{"formula": "orthorhombic CrS4Ta", "sg": "Cmmm", "xc": "DFT (PBEsol)", "energy of formation [eV per atom]": -0.75}
{"formula": "tetragonal lead(II) titanate", "sg": "P4mm", "case": "+1.6% uniaxial strain along [110]", "xc": "DFT (PBEsol)", "lattice constant a [Å]": 3.909, "lattice constant c [Å]": 4.102, "density [g/cm³]": 8.030, "mean distance to the nearest neighbour [Å]": 2.009, "shortest distance from Ti to its first shell of neighbours [Å]": 1.783, "longest distance from Ti to its first shell of neighbours [Å]": 1.977, "experimental value": "unstrained PbTiO3 (macedonite, tetragonal, P4mm): density 7.82 g/cm³ (natural mineral); unstrained PbTiO3 (tetragonal perovskite, P4mm): a = 3.89, c = 4.13 Å (300 K, diffraction)"}
{"formula": "BaCoFeAs2", "sg": "I-4m2", "case": "+2% biaxial strain in the (001) plane, other dimensions held", "xc": "PBE+SOC", "theoretical band gap [eV]": 0.00}
{"formula": "tetragonal Be5CdSb4", "sg": "P-42m", "xc": "revTPSS", "remark": "doubtful", "density of states within about 0.2 eV of the Fermi level [states/eV per atom]": 0.181}
{"formula": "orthorhombic ordered Si0.5Sn0.5", "sg": "Iba2", "xc": "rSCAN", "volume [Å³ per atom]": 24.8}
{"formula": "wurtzite beryllium telluride", "sg": "P6_3mc", "case": "-2.25% biaxial strain in the (0001) plane, other dimensions held", "xc": "vdW-DF-C09", "energy relative to the unstrained cell [meV/atom]": 10.43, "mean in-plane stress, positive in tension [GPa]": -2.498}
{"formula": "trigonal Al3NP2", "sg": "P3m1", "xc": "DFT (PBE)", "remark": "doubtful: the gap is so narrow that the bands may be crossed or inverted", "theoretical band gap [eV]": 0.10}
{"formula": "orthorhombic O4TiV", "sg": "Pmn2_1", "xc": "DFT (PBEsol)", "lattice constant a [Å]": 2.874, "lattice constant b [Å]": 9.170, "lattice constant c [Å]": 4.568, "density [g/cm³]": 4.491, "mean distance to the nearest neighbour [Å]": 1.900, "shortest distance from Ti to its first shell of neighbours [Å]": 1.916}
{"formula": "In2GaAs2Sb", "sg": "P3m1", "xc": "DFT (PBE)", "volume [Å³ per atom]": 29.9}
{"formula": "orthorhombic Au3Pd3Sn2", "sg": "Pmm2", "case": "at 8 GPa", "xc": "DFT (PBE)", "density of states within about 0.2 eV of the Fermi level [states/eV per atom]": 0.367}
{"formula": "monoclinic Ag4O4SnSr", "sg": "C2", "xc": "MACE-MPA-0 (machine-learned potential)", "volume [Å³ per atom]": 18.5}
{"formula": "rhombohedral ordered NiGe0.25Si0.75", "sg": "R3", "xc": "DFT (PBEsol)", "volume [Å³ per atom]": 11.6}
{"formula": "HfNb2CN2", "sg": "P3m1", "case": "+1.5% biaxial strain in the (0001) plane", "xc": "SevenNet-0 (machine-learned potential)", "volume [Å³ per atom]": 11.6}
{"formula": "Li2AsCl", "sg": "P-6m2", "xc": "r2SCAN meta-GGA", "density of states within about 0.2 eV of the Fermi level [states/eV per atom]": 0.094}
{"formula": "orthorhombic GeO3Ti", "sg": "Amm2", "xc": "GW (G₀W₀@PBE)", "theoretical smallest direct gap [eV]": 4.067}
{"formula": "orthorhombic Co2FePt", "sg": "Pmmm", "xc": "DFT (PBEsol)", "energy of formation [eV per atom]": -0.03}
{"formula": "tetragonal scandium orthoniobate", "sg": "P-4m2", "xc": "WC", "hole mass (harmonic mean over directions) [m_e]": 1.410}
{"formula": "trigonal ordered Ga0.5Al0.5N", "sg": "P3m1", "case": "at 7.5 GPa", "xc": "GW (G₀W₀@PBE)", "theoretical band gap [eV]": 4.46}
{"formula": "cubic perovskite lanthanum aluminium oxide", "xc": "LAK", "volume [Å³ per atom]": 11.1, "experimental value": "volume 11.11 Å³/atom (diffraction)"}
{"formula": "tetragonal AlSe4V", "sg": "I-4", "case": "+2.4% biaxial strain in the (001) plane", "xc": "DFT (PBEsol)", "strain normal to the (001) plane [%]": -1.854}
{"formula": "BiSbSnTe4", "case": "2D sheet, +2% uniaxial strain in its plane, at right angles to a shortest lattice vector", "xc": "DFT (PBE)", "theoretical smallest direct gap [eV]": 0.851}
{"formula": "Ru3Ni", "sg": "Cmc21", "case": "-3% uniaxial strain along [001], other dimensions held", "xc": "DFT (PBE)", "density of states within about 0.2 eV of the Fermi level [states/eV per atom]": 1.031, "energy relative to the unstrained cell [meV/atom]": 19.27, "uniaxial stress, positive in tension [GPa]": -16.52}
{"formula": "orthorhombic N5Nb2TaZr2", "sg": "Imm2", "case": "+3% uniaxial strain along [100]", "xc": "DFT (PBE)", "theoretical band gap [eV]": 0.00}
{"formula": "HfO2", "sg": "P42/nmc", "case": "+1.5% uniaxial strain along [100]", "xc": "PET-OMAD-S (machine-learned potential)", "lowest optical phonon at the zone centre (negative if imaginary) [cm⁻¹]": 26.07}